Calculated properties

KFeN [P4/nmm, no. 129] was studied in r²SCAN+rVV10, where its formation enthalpy equals -0.11 eV/atom.

Within r2SCAN, Sr₂Pd₃Si [R3̄m, no. 166] is found to have a mass density of 7.28 g cm⁻³, a decomposition energy (negative if stable) of 52 meV per atom, a cohesive energy of 4.11 eV/atom and an electronic density of states at the Fermi level N(E_F) of 0.41 per eV per atom.

Within PBE, Ti3W5Cu6 [P4mm] is found to have a computed band gap of 0.00 eV.

YBeAl [P6₃/mmc, no. 194] was studied in r2SCAN, where its bulk modulus K equals 77 GPa.

Within r²SCAN+U, manganese selenate [I4̄, no. 82] is found to have a cell volume per atom of 19.2 Å3/atom. Experiment gives MnSeO4 (Pnma) a volume of 13.39 Å³/atom (diffraction).

Within r2SCAN, MgFeBeH₆ [I4̄, no. 82] is found to have a mass density of 2.74 g cm⁻³, a decomposition energy (negative if stable) of 123 meV per atom and a cohesive energy of 2.76 eV/atom.

Tl₂HfF₆ [C2/c, no. 15] was studied in r²SCAN+rVV10, where its cell volume per atom equals 15.3 Å3/atom.

Mn₂TaO₆ [Cmmm, no. 65] was studied in r²SCAN+U, where its mass density equals 6.78 g cm⁻³, its decomposition energy (negative if stable) equals 27 meV per atom and its electronic density of states at the Fermi level N(E_F) equals 0.13 per eV per atom.

Li7Ni2As3 [P3m1] was studied in r2SCAN, where its computed band gap equals 0.00 eV.

Within r²SCAN+rVV10, SrNi₃O₆ [Cmcm, no. 63] is found to have a formation enthalpy of -1.55 eV/atom.

Within r²SCAN+rVV10, calcium hafnate [Cmcm, no. 63] is found to have a cell volume per atom of 12.3 Å3/atom.

Within r²SCAN+rVV10, La3I7 [P-3] is found to have a magnetic moment per atom of 0.00 μB per atom.

Within PBE, CsTl₄F₅ [Ama2, no. 40] is found to have a formation enthalpy of -1.89 eV/atom.

Cu2MnFeS4 [Pmn21] was studied in r2SCAN, where its formation enthalpy equals -0.58 eV/atom.

Within PBE, GeIrI [Pca21] is found to have a formation enthalpy of -0.10 eV/atom.

Within r²SCAN+U, RbNiF₄ [P4/mmm, no. 123] is found to have a cell volume per atom of 14.6 Å3/atom.